First-principles data

Calculations on CdZr3N (space group Cmcm) with HSE06 yield a density of states within about 0.2 eV of the Fermi level of 0.440 states/eV per atom.
With HSE06, we obtain for Ag3BiTe4 (space group C2/m) a density of states within about 0.2 eV of the Fermi level of 0.293 states/eV per atom.
Calculations on ScIr2Al (space group Fm-3m) with LDA yield a density of states within about 0.2 eV of the Fermi level of 0.064 states/eV per atom, a shear modulus (Hill average) of 120.1 GPa, a Young's modulus (Hill average) of 305.9 GPa, an elastic constant C11 of 369.5 GPa, an elastic constant C12 of 153.6 GPa and an elastic constant C44 of 128.9 GPa.
With HSEsol, we obtain for MnRu2PdCo2 (space group P4mm) (in the MnFe2PdCo2 lattice) a density of states within about 0.2 eV of the Fermi level of 0.350 states/eV per atom, a spin polarisation near the Fermi level of -24.87 % and a largest spin moment on one atom of 3.814 μB.
Calculations on CuMoSe3Te (space group Pm) with r2SCAN+rVV10 yield a density of states within about 0.2 eV of the Fermi level of 0.604 states/eV per atom.
Calculations on Co3PtCu (space group R3m) with r2SCAN yield a density of states within about 0.2 eV of the Fermi level of 0.685 states/eV per atom, a spin polarisation near the Fermi level of -59.19 % and a largest spin moment on one atom of 2.003 μB.
Calculations on B4N3Sb (space group Amm2) with WC yield a density of states within about 0.2 eV of the Fermi level of 0.177 states/eV per atom.
With HSE06, we obtain for YSi2 (space group I41/amd) (in the USi2 lattice) a density of states within about 0.2 eV of the Fermi level of 0.300 states/eV per atom.
Calculations on PrScSb (space group I4/mmm) with r2SCAN yield a density of states within about 0.2 eV of the Fermi level of 1.300 states/eV per atom, a spin polarisation near the Fermi level of 86.51 % and a largest spin moment on one atom of 2.347 μB.
With LDA, we obtain for NpCuNO (space group P4/nmm) a density of states within about 0.2 eV of the Fermi level of 1.526 states/eV per atom, a spin polarisation near the Fermi level of 98.40 % and a largest spin moment on one atom of 3.101 μB.
Calculations on SnAg2SbBi2 (space group Cm) with WC yield a density of states within about 0.2 eV of the Fermi level of 0.367 states/eV per atom.
Calculations on hexagonal W2N3 (3 GPa) with r2SCAN+D3(BJ) yield a density of states within about 0.2 eV of the Fermi level of 0.349 states/eV per atom.
Calculations on Ti5W4Al (space group P4/mmm) with rVV10 yield a density of states within about 0.2 eV of the Fermi level of 1.236 states/eV per atom.
With TM, we obtain for Y4PtAl3 (space group Pmm2) ((010) in-plane biaxial strain of -4.5%) a density of states within about 0.2 eV of the Fermi level of 0.820 states/eV per atom.
Calculations on BaPbNCl (space group Pmm2) (1.5 GPa) with vdW-DF3-opt1 yield a density of states within about 0.2 eV of the Fermi level of 0.254 states/eV per atom and a mean Fermi velocity of 4.205 10⁵ m/s.
With PBEsol, we obtain for Mg3Y4Co2 (space group P2/m) (-0.75% uniaxial strain along [100]) a density of states within about 0.2 eV of the Fermi level of 0.907 states/eV per atom, an energy relative to the unstrained cell of 0.145 meV/atom and a uniaxial stress, positive in tension of -0.228 GPa.
With SCAN, we obtain for NbSe (space group P-6m2) (in the NbS lattice) a density of states within about 0.2 eV of the Fermi level of 0.525 states/eV per atom and a mean Fermi velocity of 5.983 10⁵ m/s.
Calculations on MoFe2Pt3 (space group P4/mmm) with OFR2 yield a density of states within about 0.2 eV of the Fermi level of 0.657 states/eV per atom, a spin polarisation near the Fermi level of -16.51 % and a largest spin moment on one atom of 2.998 μB.
Calculations on HfTiMo2N2 (space group Pm) (strained +2.25% in shear between [001] and [010]) with LDA yield a density of states within about 0.2 eV of the Fermi level of 0.438 states/eV per atom, an energy relative to the unstrained cell of 3.351 meV/atom and a shear stress of 3.859 GPa.
Calculations on Cs2Lu2Bi2S (space group I4/mmm) (+2.4% axial strain in the [100] direction) with HSE06 yield a density of states within about 0.2 eV of the Fermi level of 0.192 states/eV per atom.
With optB88-vdW, we obtain for CuGe (space group Immm) (in the CuSi lattice) a density of states within about 0.2 eV of the Fermi level of 0.283 states/eV per atom and a mean Fermi velocity of 8.526 10⁵ m/s.
Calculations on PbCd4S5 (space group I4/mmm) (on the lattice of PbCd4Se5) with r2SCAN yield a density of states within about 0.2 eV of the Fermi level of 0.043 states/eV per atom.
Calculations on NbSi2 (space group Cmcm) with HSE06 yield a density of states within about 0.2 eV of the Fermi level of 0.307 states/eV per atom, a shear modulus (Hill average) of 92.33 GPa, a Young's modulus (Hill average) of 234.8 GPa, a Poisson's ratio (Hill average) of 0.271, a longitudinal speed of sound in a polycrystal of 7.268 km/s and a transverse speed of sound in a polycrystal of 4.072 km/s. As measured, NbSi2 (P6222) has a shear modulus of 153.2 GPa (single crystal, resonant ultrasound spectroscopy), a Young's modulus of 362 GPa and a Poisson's ratio of 0.18 (295 K, resonant ultrasound).
With TASK, we obtain for rhombohedral perovskite LaCuO3 (+1% (0001) biaxial strain, out-of-plane dimension fixed) a density of states within about 0.2 eV of the Fermi level of 0.251 states/eV per atom.